Task: estimate the GAM result for TiAgZnGa (P4mm).
Answer: formation energy -0.22 eV/atom

Q: What does SevenNet-l3i5 (machine-learned potential) give for Al2Ge2O7 (C2/m, No. 12)?
A: The formation energy is -2.17 eV/atom.

Task: estimate the GAM result for ScCu2Au2Sn (Imm2).
Answer: formation energy -0.19 eV/atom

Q: What does PBEsol give for In4GaP2Sb3 (R3m, No. 160)?
A: The formation energy is -0.09 eV/atom.

Task: estimate the MS1 result for Sn7S2Se2Te3 (C2/m, No. 12) (remark: doubtful: it includes the strain energy of another functional's geometry).
Answer: formation energy -0.28 eV/atom

Q: What does PET-OMat-S (machine-learned potential) give for HfNi3 (Pm-3m, No. 221)?
A: The formation energy is -0.51 eV/atom.
In the lab, HfNi3 (P63/mmc) shows a formation enthalpy of -200 kJ/mol.

Task: estimate the HSE06 result for BaZnGa2Ge (I-4m2, No. 119) (remark: doubtful: it includes the strain energy of another functional's geometry).
Answer: formation energy -0.38 eV/atom

Task: estimate the PET-OMat-S (machine-learned potential) result for CdZn4Se4Te (Imm2).
Answer: formation energy -0.63 eV/atom

Q: What does PET-OMAD-S (machine-learned potential) give for Al7P4As3 (R3m, No. 160)?
A: The formation energy is -0.50 eV/atom.

Q: What does r2SCAN give for Sr2FeH6 (Fm-3m, No. 225)?
A: The formation energy is -0.58 eV/atom.

Q: What does MACE-MPA-0 (machine-learned potential) give for InPtAl5 (P4/mmm, No. 123)?
A: The formation energy is -0.25 eV/atom.

Q: What does SCAN+rVV10 give for SrNbNO2 (P4mm, No. 99)?
A: The formation energy is -2.64 eV/atom.

Task: estimate the HSE06 result for VRuIrGa (F-43m, No. 216).
Answer: formation energy -0.66 eV/atom

Q: What does PET-OMAD-S (machine-learned potential) give for Cd2Be2S3Se (Amm2, No. 38)?
A: The formation energy is -0.75 eV/atom.

Q: What does r2SCAN+rVV10 give for K4Na2AsSb (P-6m2, No. 187)?
A: The formation energy is -0.54 eV/atom.

Q: What does PET-MAD-S 1.6+D3(BJ) (machine-learned potential) give for RbCaH2F (P4/mmm)?
A: The formation energy is -1.60 eV/atom.

Q: What does LAK give for TaAu3 (P6_3/mmc, No. 194)?
A: The formation energy is 0.19 eV/atom.

Task: estimate the LDA result for HRhS2 (Pmn2_1, No. 31).
Answer: formation energy -0.50 eV/atom

Q: What does WC give for Mg2AgInSe4 (Cm, No. 8)?
A: The formation energy is -0.79 eV/atom.

Q: What does OFR2 give for KY2NbO6 (R3, No. 146)?
A: The formation energy is -3.10 eV/atom.

Q: What does PBEsol give for BaMg2Zn (R3m)?
A: The formation energy is -0.05 eV/atom.

Q: What does r2SCAN give for Hg2Zn2STe2Se (Pm, No. 6)?
A: The formation energy is -0.42 eV/atom.

Q: What does rVV10 give for CaMgBiI (R-3m)?
A: The formation energy is -1.07 eV/atom.

Task: estimate the HSE06 result for Ta2Mo2CN (Pm, No. 6) (remark: doubtful: it includes the strain energy of another functional's geometry).
Answer: formation energy -0.48 eV/atom